Q: What does rev-vdW-DF2 give for Ba2P in Fm-3m?
A: The density of states within about 0.2 eV of the Fermi energy is 0.767 states/eV per atom, the average band velocity magnitude at E_F is 3.446 10⁵ m/s, the G_H is 11.43 GPa, the polycrystalline Young's modulus (Hill) is 30.67 GPa, the C11 is 62.76 GPa and the C12 is 17.03 GPa.

Task: estimate the SOGGA11 result for Sn₃PbSe₃S in Amm2.
Answer: bulk modulus B_0 64 GPa

Q: What does PBEsol give for ZrGeO₄ in I4₁/a?
A: The cell parameter a is 4.869 Å, the c-axis lattice parameter is 10.54 Å, the D_calc is 6.061 g/cm³, the average nearest-neighbour interatomic distance is 1.840 Å and the mean interatomic distance between germanium and its 4 nearest neighbouring atoms is 1.780 Å.
When ZrGeO4 (I41/a) is measured, a = 4.87, c = 10.57 Å (scheelite type).

Q: What does WC give for SrInAlGe2 in P3m1?
A: The enthalpy of formation is -0.35 eV per atom.

Q: What does optB88-vdW give for Pt₂RhSc in P4/mmm?
A: The density of states within about 0.2 eV of the Fermi energy is 0.899 states/eV per atom, the average band velocity magnitude at E_F is 4.033 10⁵ m/s, the G_H is 100.5 GPa, the polycrystalline Young's modulus (Hill) is 258.5 GPa, the C11 is 297.8 GPa and the C12 is 152.3 GPa.

Task: estimate the HSE06@PBE result for Na3As-type Li₃P.
Answer: theoretical lowest direct bandgap 2.848 eV

Q: What does r2SCAN give for NaAg3HfS4 in P-43m?
A: The theoretical bandgap is 1.73 eV.

Task: estimate the vdW-DF2 result for AlCuF₅ in Immm.
Answer: maximum site-projected spin moment 0.771 μB

Task: estimate the MS1 result for Y₂CS in R3m (remark: doubtful).
Answer: directional harmonic mean hole mass ⟨1/m_h*⟩⁻¹ 0.473 m_0

Task: estimate the r2SCAN+SOC result for VNbTaN₃ in P-6.
Answer: density of states within about 0.2 eV of the Fermi energy 0.227 states/eV per atom

Q: What does mBEEF give for Si3C in Imm2 (remark: doubtful: it includes the strain energy of another functional's geometry)?
A: The enthalpy of formation is 0.46 eV per atom.

Task: estimate the PET-MAD-S 1.6 (machine-learned potential) result for Ta2W5 in R-3m.
Answer: G_H 103.8 GPa, polycrystalline Young's modulus (Hill) 266.6 GPa, C11 347.8 GPa, C12 135.0 GPa, C13 137.0 GPa and C33 343.7 GPa

Task: estimate the BEEF-vdW result for MoTi in Amm2.
Answer: density of states within about 0.2 eV of the Fermi energy 1.198 states/eV per atom

Q: What does r2SCAN+SOC give for γ′-Co₄N (+3% biaxial strain in the (111) plane)?
A: The density of states within about 0.2 eV of the Fermi energy is 0.880 states/eV per atom, the maximum site-projected spin moment is 2.094 μB and the maximum on-site orbital magnetic moment (absolute value) is 0.088 μB.
Measurements on Co4N (Pm-3m) find an ordered moment of 1.75 μB (film, for Co, 17 K, polarised neutron reflectivity at 0.5 T).

Task: estimate the PBEsol result for CuAgPS₄ in I-4 (-4.5% biaxial strain in the (001) plane, other dimensions held) (remark: without LO-TO splitting).
Answer: highest Γ-point phonon frequency 544 cm^-1

Task: estimate the HSE06 result for thortveitite (Sc₂Si₂O₇) (+2.4% biaxial strain in the (001) plane).
Answer: theoretical bandgap 6.22 eV